We ran HSE06 hybrid DFT on MoTi5 (space group Cmmm) and found that its E_form is -0.01 eV atom⁻¹. We ran HSE06+BSE on AgAlSnS4 (space group I-4) (+1.6% biaxial strain in the (001) plane) and found that its refractive index at λ = 589 nm from the Bethe–Salpeter equation is 2.686. When Be2SSe (space group I-42d) is calculated with PET-OMAD-S (machine-learned potential), the bulk modulus B0 is 84 GPa. In experiments on H2SO4 (C2/c) at ambient pressure, the volume is 11.15 Å³/atom (diffraction). When H2SO4 (space group C2/c) (at a pressure of 6 GPa) is calculated with HSE06+D3(BJ), the volume is 8.8 Å³ per atom. We ran B3LYP on MgRb2GeTe4 (space group I-42m) ((100)-plane biaxial strain: +1.6%, cell clamped out of plane) and found that its calculated min. direct gap is 2.132 eV. Experimentally, HgCd4S5 (phase not stated) has a density of 5.492 g/cm³ (orthorhombic, X-ray density from lattice parameters). When HgCd4S5 (space group R3m) is calculated with r2SCAN meta-GGA, the lattice parameter a is 4.165 angstrom, the c lattice constant is 50.95 angstrom, the ρ is 5.276 g/cc and the mean distance to the closest neighbouring atom is 2.547 angstrom. We ran DFT (PBEsol) on AlAgZr2 (space group Pmmm) and found that its E_form is -0.27 eV atom⁻¹. We ran r2SCAN meta-GGA on K3CsH4 (space group I4/mmm) (at a pressure of 3 GPa) and found that its min. optical phonon freq. at Γ (imag. as negative) is 33.41 1/cm, its average ε∞ is 2.835, its mean long-wavelength refractive index is 1.684 and its refractive index difference ne − no is -0.010. We ran rMS-RPBEl on Mo4CrNb3 (space group P4/mmm) and found that its electronic density of states near the Fermi level (within about 0.2 eV) is 0.541 states/eV per atom. We ran DFT (PBEsol) on Zn4CdSe4Te (space group R3m) ((11-20) plane strained biaxially by -0.8%) and found that its E_strain is 0.964 meV per atom and its average in-plane normal stress (+ tensile, − compressive) is -0.820 GPa. When GeSiC2 (space group P-4m2) is calculated with DFT (PBEsol) (remark: without LO-TO splitting), the highest-frequency Γ mode without LO–TO splitting is 778 1/cm. We ran BEEF-vdW on Fe3Ge (space group Pm-3m) (uniaxial ε_[111] = -3%, ε⊥ = 0) and found that its min. optical phonon freq. at Γ (imag. as negative) is 175.8 1/cm.